Calculated properties

Bi2 O3 in No. 8 by HSE => calculated smallest direct band-gap energy E_g,dir 3.01 eV [experimental value: Bi2 O3 (β, tetragonal, P-421c): band gap 2.58 eV]
1T-PtS2 by r2SCAN+rVV10 => calculated smallest direct band-gap energy E_g,dir 1.03 eV
CuReO4 in C2/c by r²SCAN => calculated smallest direct band-gap energy E_g,dir 0.71 eV
Bi1 O3 Sc1 in No. 62 by r2SCANh => calculated smallest direct band-gap energy E_g,dir 4.10 eV, calculated band gap with SOC 3.58 eV, density 7.72 g/cm³, energy above the lowest-energy combination of other phases 45 meV/atom
O4 Tl4 Zr1 in No. 58, non-spin-polarized by r2SCAN+rVV10 => calculated smallest direct band-gap energy E_g,dir 1.79 eV
tetragonal NaAlH4 by HSE => calculated smallest direct band-gap energy E_g,dir 5.97 eV
N1 O1 P1 in No. 29 by HSE => calculated smallest direct band-gap energy E_g,dir 6.10 eV
O4 Ta1 Tl1 in No. 88 by HSE => calculated smallest direct band-gap energy E_g,dir 3.27 eV, density 10.21 g/cm³, energy above the lowest-energy combination of other phases 110 meV/atom
NaHF(BF4) in C2 by HSE => calculated smallest direct band-gap energy E_g,dir 10.00 eV
rock-salt BaSe in Fm-3m by HSEsol => calculated smallest direct band-gap energy E_g,dir 2.90 eV, density 5.08 g/cm³, energy above the lowest-energy combination of other phases -323 meV/atom [experimental value: smallest direct gap 3.66 eV (NaCl structure, 2 K, at X), density 5.02 g/cm³ (B1)]
RbAg3Te2 in P-1 by r2SCAN+rVV10 => calculated smallest direct band-gap energy E_g,dir 0.65 eV
Co1 La1 Na1 O6 W1 in No. 4 by r2SCAN+U => calculated smallest direct band-gap energy E_g,dir 2.88 eV
Cs4PdPb4 in C2/c by HSE => calculated smallest direct band-gap energy E_g,dir 0.95 eV
Cu1 In1 O3 S1 Sr2 in No. 129 by HSE => calculated smallest direct band-gap energy E_g,dir 2.00 eV, density 5.53 g/cm³, energy above the lowest-energy combination of other phases 46 meV/atom [experimental value: band gap 2.29 eV (powder, diffuse reflectance)]
Br4 Nb1 in No. 9 by HSE => calculated smallest direct band-gap energy E_g,dir 1.31 eV
Cu1 F3 Fr1 in No. 15 by HSE => calculated smallest direct band-gap energy E_g,dir 4.90 eV, density 5.65 g/cm³